crystal & space group & system & method & remark & result & experimental value \\
\hline
cadmium germanium nitride & P3m1, trigonal & - & DFT-PBE & doubtful & minimum distance from Ge to its nearest neighbors 1.785 Å; maximum first-shell bond length around germanium 1.785 Å & - \\
Mn₂HgSi & P4/mmm, tetragonal & - & DFT (r2SCAN) & - & DOS within ~0.2 eV of E_F 0.505 states/eV per atom; average band velocity magnitude at E_F 4.280 10⁵ m/s; spin polarization P close to the Fermi level -12.57 %; largest on-site spin moment 3.002 Bohr magnetons & - \\
Ni₅CrO₈ & R3̄m, rhombohedral & - & PBE+U & - & E_form -1.28 eV per atom & - \\
TaReSi & Ima2, orthorhombic & +1% isotropic strain within the (100) plane & DFT (r2SCAN) & - & cell parameter a 6.902 Å; cell parameter along the b axis 11.63 Å; unit cell dimension c 6.741 Å; density ρ 14.55 g/cc; average nearest-neighbor distance ⟨d_NN⟩ 2.531 Å; minimum distance from Re to its nearest neighbors 2.419 Å & TaReSi (orthorhombic TiFeSi-type, Ima2): a = 7.002, b = 11.614, c = 6.605 Å (diffraction, on the paper's own axes) \\
rock-salt holmium bismuthide & - & - & DFT-PBEsol & - & magnetization M 1.85 μ_B/atom & - \\
ordered Mg₀.₂₅Zn₀.₇₅O & P3m1, trigonal & -2% strain applied along the [0001] axis & DFT-PBEsol & - & volume per atom 11.8 Å³/atom & - \\
wurtzite gallium phosphide & P6₃mc, hexagonal & 1.5 GPa & vdW-DF-cx & doubtful: it includes the strain energy of another functional's geometry & H − H(P63/mmc) -537.0 meV/atom & - \\
TaSbO₅ & I4mm, tetragonal & 10 GPa & DFT-PBE & - & volume per atom 17.4 Å³/atom & - \\